DFT results

Task: estimate the r2SCAN result for MgTiCu4 in F-43m (remark: without LO-TO splitting).
Answer: top zone-centre optical mode 340 cm-1

Q: What does r2SCAN give for Al3InPAsSb2 in Amm2 (on the lattice of Al3GaPAsSb2) (remark: without LO-TO splitting)?
A: The top zone-centre optical mode is 412 cm-1.

Q: What does MACE-MPA-0+D3(BJ) (machine-learned potential) give for trirutile-type MgTa2O6 (+1.6% strain along [110], no Poisson relaxation) (remark: without LO-TO splitting)?
A: The top zone-centre optical mode is 869 cm-1.

Q: What does rVV10 give for WZr2S3Se3 in P3m1, no. 156 (remark: without LO-TO splitting)?
A: The top zone-centre optical mode is 327 cm-1.

Task: estimate the MACE-MPA-0 (machine-learned potential) result for YPdCdGe2 in I-4m2, no. 119 (remark: without LO-TO splitting).
Answer: top zone-centre optical mode 250 cm-1

Q: What does PET-OMat-S (machine-learned potential) give for Hg2Mg4SeTe5 in P3m1 (-1.6% uniaxial strain along [11-20]) (remark: without LO-TO splitting)?
A: The top zone-centre optical mode is 286 cm-1.

Task: estimate the HSE06 result for InAu2Sb in Pm, no. 6 (-0.75% [010] uniaxial strain) (remark: doubtful: it relaxed to a cell whose proportions differ from the given one's by over 8%; without LO-TO splitting).
Answer: top zone-centre optical mode 140 cm-1

Q: What does HSE06 give for Sr4Zn in I4/m, no. 87 (remark: without LO-TO splitting)?
A: The top zone-centre optical mode is 108 cm-1.

Task: estimate the PBEsol result for CaGa2O4 in Cmcm, no. 63 (using the CaIn2O4 cell parameters) (remark: without LO-TO splitting).
Answer: top zone-centre optical mode 505 cm-1

Measurements on unstrained HfS2 (P-3m1) find a highest zone-centre phonon of 338 cm⁻¹ (Raman at room temperature).
Task: estimate the rev-vdW-DF2 result for 1T-HfS2 in P-3m1 (-4.5% uniaxial strain along [11-20]) (remark: without LO-TO splitting).
Answer: top zone-centre optical mode 339 cm-1

Task: estimate the CHGNet 0.3.0+D3(BJ) (machine-learned potential) result for stannite Cu2ZnGeSe4 (remark: without LO-TO splitting).
Answer: top zone-centre optical mode 196 cm-1

Task: estimate the HSE06 result for BaCaNi2Si2 in P4mm, no. 99 (remark: without LO-TO splitting).
Answer: top zone-centre optical mode 353 cm-1

Task: estimate the PBEsol result for Rb2ZnGeSe4 in I-42m, no. 121 ((100)-plane biaxial strain: -2%) (remark: without LO-TO splitting).
Answer: top zone-centre optical mode 282 cm-1

Task: estimate the r2SCAN result for VIr in Pm-3m, no. 221 (remark: without LO-TO splitting).
Answer: top zone-centre optical mode 194 cm-1

Q: What does GAM give for CdHg2ZnTeS3 in Amm2 (remark: without LO-TO splitting)?
A: The top zone-centre optical mode is 257 cm-1.

Task: estimate the SevenNet-0 (machine-learned potential) result for La2Ni8AlSi in Immm, no. 71 (remark: without LO-TO splitting).
Answer: top zone-centre optical mode 359 cm-1

Q: What does PBEsol give for zhangpeishanite (BaFCl) (shear strain of +2.4% between the [001] and [110] directions) (remark: without LO-TO splitting)?
A: The top zone-centre optical mode is 283 cm-1.

Q: What does r2SCAN give for Hf2N2S in P6_3/mmc, no. 194 (remark: without LO-TO splitting)?
A: The top zone-centre optical mode is 644 cm-1.

Q: What does PET-OMat-S (machine-learned potential) give for MgHgSn2As4 in I-4, no. 82 (remark: without LO-TO splitting)?
A: The top zone-centre optical mode is 269 cm-1.

Q: What does r²SCAN+rVV10 give for W2CrSe4Te2 in P3m1, no. 156 (-1.2% [0001] uniaxial strain) (remark: not the ground state; doubtful; without LO-TO splitting)?
A: The top zone-centre optical mode is 348 cm-1.

Task: estimate the r2SCAN result for Ba2CaPbSe4 in P2/m, no. 10 (using the Ba2CaPbTe4 cell parameters) (remark: without LO-TO splitting).
Answer: top zone-centre optical mode 141 cm-1

Task: estimate the PET-OMAD-S (machine-learned potential) result for RbCl2 in C2/m, no. 12 (remark: without LO-TO splitting).
Answer: top zone-centre optical mode 371 cm-1

Q: What does LDA give for C49 TiSi2 in Cmcm, no. 63 (remark: without LO-TO splitting)?
A: The top zone-centre optical mode is 472 cm-1.

Task: estimate the r2SCAN result for Y2S3 in P-3m1 (remark: without LO-TO splitting).
Answer: top zone-centre optical mode 309 cm-1

Task: estimate the PET-OMAD-S (machine-learned potential) result for ordered In0.2Ga0.8Sb in R3m, no. 160 (at a pressure of 4.5 GPa) (remark: without LO-TO splitting).
Answer: top zone-centre optical mode 236 cm-1

Task: estimate the SevenNet-l3i5 (machine-learned potential) result for Sc6O in P-31m, no. 162 (remark: without LO-TO splitting).
Answer: top zone-centre optical mode 443 cm-1

Task: estimate the MACE-MPA-0 (machine-learned potential) result for Cu4SSeTe2 in P3m1, no. 156 ((10-10)-plane biaxial strain: +2%) (remark: without LO-TO splitting).
Answer: top zone-centre optical mode 247 cm-1

Task: estimate the MACE-MPA-0 (machine-learned potential) result for L12 TiIr3 in Pm-3m, no. 221 ((111) plane strained biaxially by +2%, remaining dimensions unchanged) (remark: without LO-TO splitting).
Answer: top zone-centre optical mode 164 cm-1

Task: estimate the PBEsol result for K2SeCl4 in I4/mmm, no. 139 (remark: without LO-TO splitting).
Answer: top zone-centre optical mode 263 cm-1

Q: What does LDA give for Nb2RuMo in Pmmm, no. 47 (remark: without LO-TO splitting)?
A: The top zone-centre optical mode is 273 cm-1.

Q: What does r2SCAN give for Cu2InGaSe2Te2 in C2 (remark: without LO-TO splitting)?
A: The top zone-centre optical mode is 211 cm-1.

Q: What does PBEsol give for Cs3TaS2Se2 in Fmm2, no. 42 ((001)-plane biaxial strain: +2%) (remark: without LO-TO splitting)?
A: The top zone-centre optical mode is 427 cm-1.